| Formula | Symmetry | System | Method | Remark | Result | experiment |
|---|---|---|---|---|---|---|
| double perovskite Cs2LiLuCl6 | - | at 1.5 GPa | DFT (PBEsol) | - | mean atomic volume 26 Å3/atom | - |
| ReSTe | R3m | - | r2SCAN+rVV10 | doubtful: it includes the strain energy of another functional's geometry | E_f -0.1 eV atom⁻¹ | - |
| defect chalcopyrite CdGa2Te4 | I-4 | +1.5% uniaxial strain along [001], other dimensions held | HSE06@PBE | - | calculated minimum vertical band gap 1.615 eV | - |
| ScGaN2 | P4/mmm | - | SevenNet-l3i5 (machine-learned potential) | - | lowest zone-centre optic mode frequency (negative when imaginary) -65.87 cm^-1 | - |
| Sn3SiC4 | P-43m | - | PET-OMAD-S (machine-learned potential) | - | lowest zone-centre optic mode frequency (negative when imaginary) 130.8 cm^-1 | - |
| Li9Ge4 | P63/mmc | - | PET-OMAD-S (machine-learned potential) | - | lowest zone-centre optic mode frequency (negative when imaginary) 35.05 cm^-1 | - |
| FeB-type manganese monoboride | - | - | DFT (r2SCAN) | - | density of states within about 0.2 eV of the Fermi energy 0.214 states/eV per atom; DOS spin polarization near E_F -7.38 %; highest spin magnetic moment among all atomic sites 2.213 μB | - |
| KS | P-62m | - | DFT (PBE) | - | E_f -0.9 eV atom⁻¹ | formation enthalpy -1.12 eV/atom (powder, 298.15 K, National Bureau of Standards selected value from evaluated thermochemical measurements) |
| Cd2HgS2Se | P3m1 | - | PBE+D3(BJ) | - | lowest zone-centre optic mode frequency (negative when imaginary) 16.26 cm^-1 | - |
| monoclinic cesium bisulfate | - | - | DFT (PBEsol) | - | calculated minimum vertical band gap 5.667 eV | - |
| Ni2AuIn3 | Cccm | at 5 GPa | DFT (PBEsol) | - | mean atomic volume 18 Å3/atom | - |
| TlAlSSe | R3m | +2.25% biaxial strain in the (0001) plane | DFT (r2SCAN) | - | mean atomic volume 23 Å3/atom | - |
| Si5C3Ge2 | R3m | +2.25% shear strain between [0001] and [1-100] | GFN1-xTB (tight binding) | - | density of states within about 0.2 eV of the Fermi energy 0.189 states/eV per atom | - |
| Pb4Ge2Se4TeS | Amm2 | - | DFT (PBEsol) | - | E_f -0.3 eV atom⁻¹ | - |
| WTi3Si4 | Pm | - | DFT (PBE) | - | mean atomic volume 15 Å3/atom | - |
| TaCr3O8 | Pc | - | PBE+U | - | highest spin magnetic moment among all atomic sites 2.880 μB | - |
| PtNiGeSi | Pm | - | DFT (PBE) | - | mean atomic volume 15 Å3/atom | - |
| MgZn3O4 | P3m1 | -2.4% biaxial strain in the (11-20) plane | AM05 | - | directionally averaged hole effective mass (harmonic mean) 0.835 m_0 | - |
| 14H-silicon carbide | - | -3.6% biaxial strain in the (0001) plane | DFT (PBEsol) | - | m_e* 0.52 m_0 | unstrained SiC (alpha, wurtzite, P63mc): electron mass 0.6 m_e (300 K) |
| wurtzite gallium(III) arsenide | - | at 2 GPa | bond-order (force field) | without LO-TO splitting | maximum zone-center phonon frequency (no LO-TO splitting) 318 cm^-1 | GaAs (P63mc): highest zone-centre phonon 267 cm⁻¹ (nanostructure, Raman scattering at room temperature) |
| Ga5As4Sb | R3m | +2.4% uniaxial strain along [0001] | GFN1-xTB (tight binding) | - | mean atomic volume 25 Å3/atom | - |
| rutile germania | P42/mnm | - | DFT (PBE) | - | mean atomic volume 10 Å3/atom | volume 9.20 Å³/atom (diffraction) |
| MnPS3 | - | sheet | rSCAN | not the ground state | highest spin magnetic moment among all atomic sites 4.244 μB | - |
| copper(II) oxide | - | 2D sheet | DFT (PBE) | - | density of states within about 0.2 eV of the Fermi energy 0.469 states/eV per atom | - |